Simulation summary

Q: What does r2SCAN+rVV10 give for marcasite-type ruthenium diarsenide in No. 58?
A: The average volume per atom is 16.7 A^3/atom.
Experimentally, RuAs2 (Pnnm) has a volume of 16.61 Å³/atom (diffraction).

Task: estimate the r2SCAN+rVV10 result for phosgenite (lead chlorocarbonate).
Answer: average volume per atom 18.2 A^3/atom
When it is measured, the volume is 18.48 Å³/atom (diffraction).

Q: What does r2SCAN give for C4Ca3Li in No. 71?
A: The average volume per atom is 15.8 A^3/atom.

Task: estimate the r2SCAN+rVV10 result for sodium ditungstate in No. 36.
Answer: average volume per atom 12.3 A^3/atom
Experimentally, Na2W2O7 (Cmce) has a volume of 14.36 Å³/atom (diffraction).

Task: estimate the r2SCAN+rVV10 result for CuNaTe2Zn in No. 156.
Answer: average volume per atom 24.4 A^3/atom

Q: What does r2SCAN give for Cd3Th in No. 194?
A: The average volume per atom is 24.8 A^3/atom.

Q: What does r2SCAN give for BCMg in No. 194?
A: The average volume per atom is 8.7 A^3/atom.

Task: estimate the r2SCAN+rVV10 result for cesium hydride in No. 187.
Answer: average volume per atom 30.2 A^3/atom
In experiments on CsH (Fm-3m), the volume is 32.40 Å³/atom (diffraction).

Task: estimate the r2SCAN+rVV10 result for BBi3Th3Zr2 in No. 193.
Answer: average volume per atom 25.5 A^3/atom

Q: What does PBEsol give for AuC14K3 in No. 3?
A: The average volume per atom is 19.2 A^3/atom.

Task: estimate the PBEsol result for CuLiPd2 in No. 166.
Answer: average volume per atom 13.3 A^3/atom

Q: What does r2SCAN give for O3SbSc in No. 160?
A: The average volume per atom is 14.8 A^3/atom.

Q: What does PBEsol give for B3C2CaY in No. 38?
A: The average volume per atom is 11.9 A^3/atom.

Q: What does r2SCAN give for Sr2PdH4 in I4/mmm?
A: The average volume per atom is 15.0 A^3/atom.

Q: What does r2SCAN+rVV10 give for La(CO3)(OH) in P212121?
A: The average volume per atom is 11.2 A^3/atom.

Q: What does r2SCAN give for AgCaCl3 in No. 63?
A: The average volume per atom is 24.0 A^3/atom.

Task: estimate the r2SCAN result for Li5MgAlSn in R3m.
Answer: average volume per atom 18.0 A^3/atom

Task: estimate the r2SCAN+D4 result for F6Hg3Se2Si in No. 164.
Answer: average volume per atom 18.0 A^3/atom

Q: What does r2SCAN give for C2Nb2Sc in No. 166?
A: The average volume per atom is 13.6 A^3/atom.

Task: estimate the HSE06 result for AuSeTl in No. 63.
Answer: average volume per atom 30.7 A^3/atom

Q: What does r2SCAN give for ClCs2NO3 in No. 8?
A: The average volume per atom is 23.9 A^3/atom.

Task: estimate the rev-vdW-DF2 result for FI2Sb in No. 44.
Answer: average volume per atom 34.5 A^3/atom

Task: estimate the r2SCAN result for LaLi2SbSe4 in No. 5.
Answer: average volume per atom 25.5 A^3/atom

Q: What does r2SCAN give for As2Ba4Ge3Li3 in No. 25?
A: The average volume per atom is 27.7 A^3/atom.